Simulation summary

formula & symmetry & system & expt. & method & remark & result \\
\hline
Mg2ZnO3 & P-6m2 & -0.5% biaxial strain in the (0001) plane & - & DFT-r2SCAN & - & electron effective mass 0.33 m_e \\
Mn6Ga2CN & P4/mmm & -1.5% uniaxial strain along [001] & - & DFT-PBE & - & volume 10.8 Å³/atom \\
Fe2CoGa & Fm-3m & - & - & DFT-PBEsol & - & formation energy -0.07 eV/atom \\
BAl$_7$N$_8$ & No. 156 & - & - & DFT-PBE & - & density 3.204 g/cm³; mean distance to the nearest neighbour 1.835 Å; lattice constant a 3.073 Å; lattice constant c 19.75 Å; mean distance from the B site to its 4 nearest neighbours 1.765 Å \\
V$_4$GaS$_8$ & No. 216 & - & V4GaS8 (rhombohedral lacunar spinel, R3m): ordered moment = 0.22 μB (for V, 1.5 K, powder neutron diffraction) & DFT-PBE & - & density of states within about 0.4 eV of the Fermi level 0.406 states/eV per atom; spin polarisation near the Fermi level -27.61 %; largest spin moment on one atom 1.208 μB \\
RuFe & Cmmm & at 8 GPa & - & DFT-PBE & - & magnetic moment 1.56 μB/atom \\
nickel monosilicide & No. 65 & on the lattice of TiSi & - & DFT-PBEsol & - & mean distance to the nearest neighbour 2.618 Å; mean distance from the Ni site to its 12 nearest neighbours 2.721 Å \\
InAlSe3 & P63/mmc & - & - & DFT-PBEsol & - & elastic constant C44 31.46 GPa \\
Co$_6$PdGaN$_2$ & No. 123 & - & - & MACE-MPA-0 (machine-learned potential) & - & shear modulus (Hill average) 73.69 GPa; Young's modulus (Hill average) 199.0 GPa; elastic constant C11 327.2 GPa; elastic constant C12 158.1 GPa; elastic constant C13 170.4 GPa; elastic constant C33 347.5 GPa \\
Pb$_3$ZnS$_2$Se$_2$ & No. 8 & - & - & DFT (LDA) & - & electron effective mass 0.33 m_e \\
CdZn$_3$Te$_4$ & No. 38 & +1.6% uniaxial strain along [001] & - & PET-MAD-S 1.6 (machine-learned potential) & - & energy relative to the unstrained cell 0.906 meV/atom; uniaxial stress, positive in tension 0.598 GPa \\
carbon & No. 166 & +0.5% uniaxial strain along [1-100] & unstrained C (phase not stated): band gap = 5.5 eV (indirect) & rev-vdW-DF2 & - & calculated band gap 0.00 eV \\
W$_3$Mo$_5$N$_8$ & No. 187 & +1.5% uniaxial strain along [0001], other dimensions held & - & DFT-r2SCAN & - & mean distance to the nearest neighbour 2.169 Å; shortest distance from W to its first shell of neighbours 2.145 Å; longest distance from W to its first shell of neighbours 2.288 Å \\
TiGeO$_4$ & No. 115 & - & - & DFT (LDA) & - & calculated smallest direct gap 1.816 eV \\
Fe$_2$PtPd & No. 139 & - & - & EAM (force field) & - & volume 13.0 Å³/atom \\
Cu$_2$H$_2$OS & No. 6 & - & - & DFT-PBE & doubtful & longest distance from Cu to its first shell of neighbours 2.338 Å \\
GeSiO$_4$ & No. 187 & - & - & DFT-PBEsol & - & calculated band gap 3.93 eV \\
ZrNb$_4$C$_2$N$_3$ & No. 166 & - & - & PET-MAD-S 1.6 (machine-learned potential) & - & volume 11.4 Å³/atom \\
lutetium niobate & No. 115 & - & - & r2SCAN0 & - & calculated band gap 4.09 eV \\
Y$_6$ZnGaC$_2$ & No. 225 & - & - & rev-vdW-DF2 & - & calculated band gap 0.00 eV \\
YLuSi$_2$O$_7$ & No. 5 & +1.6% uniaxial strain along [001] & - & TPSS & - & hole mass (harmonic mean over directions) 2.660 m_e; energy relative to the unstrained cell 0.169 meV/atom; uniaxial stress, positive in tension 2.029 GPa \\
WMo$_3$Se$_2$Te$_6$ & No. 156 & - & - & rev-vdW-DF2 & - & volume 24.1 Å³/atom \\
In$_6$Ga$_2$Te$_7$S & No. 38 & -2% uniaxial strain along [100] & - & DFT-PBEsol & - & volume 29.1 Å³/atom \\
W3MoO12 & Pmm2 & - & - & SCAN & doubtful: it includes the strain energy of another functional's geometry & formation energy -2.23 eV/atom \\
Ti3Pt3Ge2Si & P3m1 & -1% biaxial strain in the (0001) plane & - & DFT-PBE & - & lattice constant a 4.170 Å; lattice constant c 10.41 Å; density 9.558 g/cm³; mean distance to the nearest neighbour 2.556 Å; shortest distance from Pt to its first shell of neighbours 2.529 Å; longest distance from Pt to its first shell of neighbours 2.629 Å \\
K$_5$NBr$_2$ & No. 123 & - & - & DFT (LDA) & - & calculated band gap 0.00 eV \\
WSnS$_4$ & No. 156 & on the lattice of WSnSe4 & - & rVV10 & - & mean distance to the nearest neighbour 2.572 Å; mean distance from the S site to its 3 nearest neighbours 2.572 Å \\
Hf$_3$Ta$_2$Se$_8$Te$_2$ & No. 156 & - & - & r2SCAN+D3(BJ) & - & density of states within about 0.4 eV of the Fermi level 0.344 states/eV per atom \\
SnO2 & - & sheet, +1% uniaxial strain in its plane, at right angles to a shortest lattice vector & - & DFT-PBE & - & electron effective mass 0.35 m_e \\
Tl$_2$Ga$_2$SSe$_3$ & No. 156 & - & - & rev-vdW-DF2 & doubtful: the gap is so narrow that the bands may be crossed or inverted & calculated smallest direct gap 0.194 eV \\
NbZrO4 & P4/mmm & +2.4% uniaxial strain along [110] & - & TPSS & - & density of states within about 0.2 eV of the Fermi level 0.716 states/eV per atom \\
Zr$_2$SSe$_3$ & - & 2D form & - & DFT-r2SCAN & - & electron affinity 5.21 eV \\